Computed values

[PBE] (100)-oriented tetragonal Au surface (space group I4/mmm), 15.2 Å thin film: E_vac − EF = 4.88 eV [expt.: Au (Fm-3m): work function 5.22 eV ((100) face)]
[PBE+D3(BJ)] monoclinic HfS2Se2Sn (space group Pm), two-dimensional (2D) nanosheet, number of layers: 1 (remark: doubtful): E_vac − EF = 5.80 eV